Crystal & Space group & Case & Method & Remark & Result & experiment \\
\hline
Ba2RuTaO6 & Fm-3m, #225 & - & DFT-HSE06 & - & theoretical smallest valence-to-conduction band separation at the same k-point 1.78 eV & - \\
Ge2B2O7 & C2, #5 & - & AFQMC on cohesion (with the RPA's size correction) & - & AFQMC atomization energy per atom 5.73 eV atom⁻¹; correlation share of E_coh 33 % & - \\
MgIBr & P3m1, #156 & (0001)-oriented surface & r²SCAN+rVV10 & - & specific surface energy 0.1 J/m2 & - \\
Fe2RuO6 & Pbcn, #60 & - & r²SCAN+U & - & G-modulus 86 GPa; Young's modulus (Y) 226 GPa & - \\
BiPtS3 & Pnma, #62 & - & r²SCAN+rVV10 & - & formation energy -0.3 eV atom⁻¹ & - \\
C3HBN & P-3m1 & - & r²SCAN+rVV10 & - & mean atomic volume 8 Å^3/atom & - \\
copper metasilicate & P-62m, #189 & - & r²SCAN+U+rVV10 & the magnetic order is undecided & net magnetization 0.1 μB per atom & - \\
Ti2FeCo2Sb3 & P3m1, #156 & - & DFT-r2SCAN & - & formation energy -0.3 eV atom⁻¹ & - \\
Mn4Pt2Si & Pmmm, #47 & - & DFT-r2SCAN & - & net magnetization 0.0 μB per atom & - \\
Ba3Sb2P4 & P2_1/c, #14 & - & DFT-r2SCAN & - & formation energy -0.9 eV atom⁻¹ & - \\
Sn4As2Se & Cmcm & - & r²SCAN+rVV10 & - & mean atomic volume 26 Å^3/atom & - \\
LuIrO4 & Cmmm, #65 & - & DFT-r2SCAN & - & net magnetization 0.0 μB per atom & - \\
Zn3FeO4 & Pmc2_1, #26 & - & r²SCAN+U & - & maximum local moment m_max 3.30 μ_B; net magnetization 0.00 T; ferromagnetic stabilization energy relative to the lowest competing magnetic order -66 meV per magnetic atom & - \\
V(AsO4)F & Cm, #8 & - & r²SCAN+U+rVV10 & - & density 3.21 g/cm3; energy above the convex hull of competing phases 167 meV per atom & - \\
Rh2Si3S3 & R-3, #148 & - & DFT-r2SCAN & - & density 4.75 g/cm3; energy above the convex hull of competing phases 86 meV per atom; cohesive energy Ec 4.93 eV atom⁻¹ & - \\
MnCo3Ni4Ge4 & P-3m1 & - & DFT-r2SCAN & - & bulk modulus 171 GPa & - \\
CoNi5Si3 & Pnma, #62 & - & DFT-r2SCAN & - & density 7.61 g/cm3; energy above the convex hull of competing phases -1 meV per atom; cohesive energy Ec 5.16 eV atom⁻¹; total density of states (TDOS) at EF 0.30 per eV per atom & - \\
PdSi3 & I-4m2, #119 & - & DFT-r2SCAN & - & density 4.29 g/cm3; energy above the convex hull of competing phases 40 meV per atom; cohesive energy Ec 4.74 eV atom⁻¹; total density of states (TDOS) at EF 0.12 per eV per atom & - \\
yttrium dititanate & P2_1, #4 & - & DFT-r2SCAN & - & bulk modulus 172 GPa & Y2Ti2O7 (Fd-3m): bulk modulus 170.7 GPa (single crystal, resonant ultrasound spectroscopy) \\
Ti2TaC & P2_1/m, #11 & - & DFT-r2SCAN & - & density 8.27 g/cm3; energy above the convex hull of competing phases 100 meV per atom; cohesive energy Ec 6.70 eV atom⁻¹; total density of states (TDOS) at EF 0.70 per eV per atom & - \\
InTiO3 & P6_3/mcm, #193 & - & r²SCAN+U & - & net magnetization 0.0 μB per atom & - \\
Zr3Nb4N8 & P2/m, #10 & - & DFT-r2SCAN & - & bulk modulus 255 GPa & - \\
Ba3Fe4Pd2As6 & I4/mmm, #139 & - & DFT-r2SCAN & - & G-modulus 30 GPa; Young's modulus (Y) 78 GPa & - \\
Mn4Al11 & P-1 & (02-1) surface & DFT-r2SCAN & - & specific surface energy 1.5 J/m2 & - \\
scandium sesquisulfide & P2_1/m, #11 & - & r²SCAN+rVV10 & - & mean atomic volume 21 Å^3/atom & - \\
B2As & C2/m, #12 & - & r²SCAN+rVV10 & - & mean atomic volume 13 Å^3/atom & - \\
D022 VPd3 & I4/mmm, #139 & (114)-oriented surface & DFT-r2SCAN & - & workfunction 4.5 eV & - \\
MgAl2SnSb4 & I-42m, #121 & - & r²SCAN+rVV10 & - & formation energy -0.2 eV atom⁻¹ & - \\
Y2NiF8 & C2/m, #12 & - & r²SCAN+U & - & mean atomic volume 13 Å^3/atom & - \\
ScAg3Sb2 & P4mm, #99 & - & r²SCAN+rVV10 & - & net magnetization 0.0 μB per atom & - \\
Mn2TiWO6 & P2_1/c, #14 & - & r²SCAN+U & - & G-modulus 82 GPa; Young's modulus (Y) 216 GPa & - \\
Pt4CuSb3 & P1, #1 & - & r²SCAN+rVV10 & - & density 13.51 g/cm3; energy above the convex hull of competing phases 181 meV per atom; cohesive energy Ec 4.81 eV atom⁻¹; total density of states (TDOS) at EF 0.42 per eV per atom & - \\